Calculated properties

- Zr2S3Se, sheet: DFT (PBEsol) (remark: doubtful) electron effective mass 1.15 electron masses
- CaAg$_{4}$Bi$_{2}$ in No. 166: DFT (PBE) formation energy -0.19 eV per atom
- rutile NiF$_{2}$, biaxial ε$_{∥}$ = +0.8%, (001) plane: DFT (PBEsol) lattice constant a 4.671 Å, lattice constant c 3.017 Å, density 4.878 g/cm³, mean distance to the nearest neighbour 1.996 Å, shortest distance from F to its first shell of neighbours 1.996 Å, longest distance from F to its first shell of neighbours 1.996 Å; vs expt.: unstrained NiF2 (P42/mnm): density 4.72 g/cm³ (pycnometry in benzene); unstrained NiF2 (tetragonal, P42/mnm): a = 4.651, c = 3.084 Å
- BaNCSCl in No. 11, -1.5% [010] uniaxial strain: DFT (PBEsol) theoretical smallest direct gap 3.977 eV
- sinoite (Si$_{2}$N$_{2}$O), -2.4% [100] uniaxial strain: PET-MAD-S 1.6+D3(BJ) (machine-learned potential) volume 11.6 Å³ per atom; vs expt.: unstrained Si2N2O (Cmc21): volume 11.81 Å³/atom (diffraction)
- TaVN$_{2}$ in No. 44: DFT (PBEsol) formation energy -1.56 eV per atom
- InGa$_{4}$N$_{5}$ in No. 160: LAK electron effective mass 0.15 electron masses
- ScAl2N3 in P63mc: DFT (r2SCAN) hole mass (harmonic mean over directions) 2.127 m_e
- Ga$_{3}$P$_{2}$As in No. 20: HSE06@PBE theoretical band gap 1.87 eV
- W$_{2}$B in No. 140, biaxial ε$_{∥}$ = -3%, (001) plane: DFT (PBE) lattice constant a 5.415 Å, lattice constant c 4.934 Å, density 17.38 g/cm³, mean distance to the nearest neighbour 2.356 Å, shortest distance from B to its first shell of neighbours 2.356 Å, longest distance from B to its first shell of neighbours 2.467 Å; vs expt.: unstrained W2B (tetragonal, I4/mcm): a = 5.564 Å; unstrained W2B (γ, tetragonal, I4/mcm): density 17.14 g/cm³
- Ta$_{2}$NbN$_{3}$ in No. 44, +3.6% [001] uniaxial strain: DFT (PBEsol) volume 10.9 Å³ per atom
- ReMoO6 in P4mm, +2% uniaxial strain along [100]: DFT (PBEsol) (remark: doubtful) energy relative to the unstrained cell 3.529 meV/atom